formula & space group & measured & functional & remark & volume per atom [A^3/atom] \\
\hline
orthorhombic TiMo & Cmmm & - & revPBE & - & 16.3 \\
cubic NaBi3 & Pm-3m & - & GGA-PBEsol & - & 29.2 \\
WGeSi & I4mm & - & GGA-PBE & - & 14.5 \\
orthorhombic Pb2ZrTiO6 & Amm2 & - & MACE-MPA-0 (machine-learned potential) & doubtful: it relaxed to a cell whose proportions differ from the given one's by over 8% & 14.9 \\
trigonal Ba2PbTi3O9 & P3m1 & - & GGA-PBE & - & 13.2 \\
orthorhombic TiGeO4 & Cmmm & - & r²SCAN+rVV10 & - & 9.8 \\
tetragonal Rh2NiPtPb8 & P422 & - & GGA-PBE & - & 23.1 \\
monoclinic Ca2AsP5 & Cm & - & PET-OMAD-S (machine-learned potential) & - & 19.8 \\
cubic LiMg3 & Fm-3m & - & MEAM (force field) & - & 22.0 \\
orthorhombic HfSnS4 & Imma & - & PET-OMat-S (machine-learned potential) & - & 24.0 \\
monoclinic TiTaSiGe & Cm & - & PET-OMat-S (machine-learned potential) & - & 16.1 \\
orthorhombic CoNi & Pmmn & - & MACE-MPA-0 (machine-learned potential) & - & 10.9 \\
Hf2TaC3 & C2/m & - & GGA-PBEsol & - & 11.8 \\
Fe2TeO6 & P42/mnm & volume = 10.69 Å³/atom (diffraction) & PET-OMat-S (machine-learned potential) & not the ground state & 11.2 \\
Hf5N5S2 & C2/m & - & GGA-PBE & - & 14.4 \\
orthorhombic Y2S3 & Pbcn & Y2S3 (P21/m): volume = 23.57 Å³/atom (293 K, diffraction) & MACE-MPA-0 (machine-learned potential) & - & 24.5 \\
orthorhombic Ni2GeSi & Pmc2_1 & - & SevenNet-0 (machine-learned potential) & - & 12.9 \\
trigonal CaGaGeH & P3m1 & volume = 17.90 Å³/atom (diffraction) & SevenNet-l3i5 (machine-learned potential) & - & 18.0 \\
orthorhombic Ta3NbW4 & Pmmm & - & GGA-PBEsol & - & 16.5 \\
1T-SnSe2 & P-3m1 & volume = 25.73 Å³/atom (diffraction) & PET-OMat-S+D3(BJ) (machine-learned potential) & - & 25.7 \\
monoclinic InB3N2P2 & Cm & - & GGA-PBEsol & - & 13.0 \\
TaCo2Ag & P4/mmm & - & PET-OMat-S (machine-learned potential) & - & 13.7 \\
ZnZr2 & Fmmm & - & GGA-PBE & - & 20.5 \\
Cd5S3SeTe & R3m & - & Stillinger-Weber (force field) & - & 27.0 \\